Simulation summary

crystal, symmetry, case, method, remark, result, experiment
tetragonal LiAgF2 (110) surface, "I-42d, tetragonal", t_film = 3.7 Å, GGA-PBE, -, average nearest-neighbour interatomic distance 1.932 Å; slab thickness between the outermost nuclei 2.060 Å; shortest interatomic distance 1.883 Å, -
rock salt thallium iodide (001) surface, -, t_film = 3.6 Å, revPBE, -, E_vac − E_CBM 2.49 eV, TlI (Cmcm): electron affinity = 3 eV
rhombohedral ScAlO3 (scandium aluminate), "R3c, rhombohedral", -, SevenNet-0 (machine-learned potential), -, bulk modulus 184 GPa, ScAlO3 (Pnma): bulk modulus = 218 GPa (isothermal equation of state from diffraction to 5.2 GPa)
trigonal CaCd2As2 (11-20) surface, "P-3m1, trigonal", t_film = 8.9 Å, GGA-PBE, -, E_vac − E_CBM 3.86 eV, -
cubic Li6ZnCl8, "Fm-3m, cubic", "point defect Zn_Li (q = 0), simulation box of 30 atoms", GGA-PBE, -, mean outward NN displacement Δr around the defect 0.117 Å; maximum displacement of a host atom from its unrelaxed position 0.147 Å, -
Ag2O3, Fdd2, "(010) surface, 12.9 Å film", r²SCAN, -, surface energy γ 1.25 J m⁻², -
cubic CaRh2, "Fd-3m, cubic", "point defect Pt_Rh, substitution level 1/16", GGA-PBE, -, ΔE_sub -0.99 eV, -
orthorhombic LiCl (lithium chloride), "Immm, orthorhombic", "point defect Cl_i (q = 0), in-plane strain: +1.5% biaxial, plane: (110), cell size: 54 atoms, μ_Cl at the Cl-rich limit", WC, doubtful, formation enthalpy 2.24 eV, -
SnSi3, P3m1, -, LAK, -, calculated minimum direct band gap 0.691 eV, -
BiSbSeTe2, C2/m, "sheet, 1 layer", PBE+D4, -, cleavage energy E_cl 0.44 J m⁻², -
hexagonal WPb2 (0001) surface, "P6_222, hexagonal", t_film = 10.1 Å, GGA-PBEsol, -, N(E) within ~0.2 eV of E_F 0.952 states/eV per atom, -
L10 MgIn (110) surface, -, t_film = 6.9 Å, GGA-PBEsol, -, work function φ 3.91 eV, -
orthorhombic CoNiSi2, "Pmn2_1, orthorhombic", -, r²SCAN, -, average volume per atom 11.7 Å³/atom, -
tetragonal NaAlGe (100) surface, "P4/nmm, tetragonal", t_film = 10.5 Å, GGA-PBE, -, N(E) within ~0.2 eV of E_F 0.183 states/eV per atom, -
tetragonal ordered CuS0.5Te0.5, "P4mm, tetragonal", "two-dimensional (2D) nanosheet, layer count 3", PBE+D3, doubtful, work function φ 6.06 eV, -
SrAg5, P6/mmm, -, GGA-PBE, -, N(E) within ~0.4 eV of E_F 0.397 states/eV per atom, -
WAl2, Cmmm, "(100) surface, 7.3 Å film", LDA, -, work function φ 4.66 eV, -
chalcopyrite silver indium sulfide (110) surface, -, t_film = 6.3 Å, HSE06@PBE, -, calculated minimum direct band gap 2.564 eV, bulk AgInS2 (I-42d): band gap = 1.87 eV (300 K)
monoclinic In4Al2PAs5, "Cm, monoclinic", -, SevenNet-l3i5 (machine-learned potential), -, S-wave velocity of the polycrystalline material 2.340 km/s; Debye temperature derived from elastic moduli 259.3 K, -
monoclinic MoSeTe, "Pm, monoclinic", -, PBE+D3(BJ), without LO-TO splitting, highest-frequency Γ mode without LO–TO splitting 318 1/cm, -
orthorhombic ZrO2 (zirconia), "Pca2_1, orthorhombic", -, r2SCAN+rVV10, -, formation energy from the elements -3.80 eV per atom, ZrO2 (phase not stated): formation enthalpy = -1086 kJ/mol (298 K)
monoclinic ordered W0.5Mo0.5SSe, "Cm, monoclinic", -, MACE-MPA-0+D3(BJ) (machine-learned potential), -, average volume per atom 18.8 Å³/atom, -
cubic PdTeSe, "P2_13, cubic", -, LDA, -, N(E) within ~0.4 eV of E_F 0.525 states/eV per atom; mixing enthalpy with respect to Pa-3 PdTe2 and Pa-3 PdSe2 -3.556 meV atom⁻¹, -
Si2GeN4, P21/m, "(010) surface, 5.9 Å film", GGA-PBE, doubtful: it includes the strain energy of another functional's geometry, surface energy γ 2.35 J m⁻², -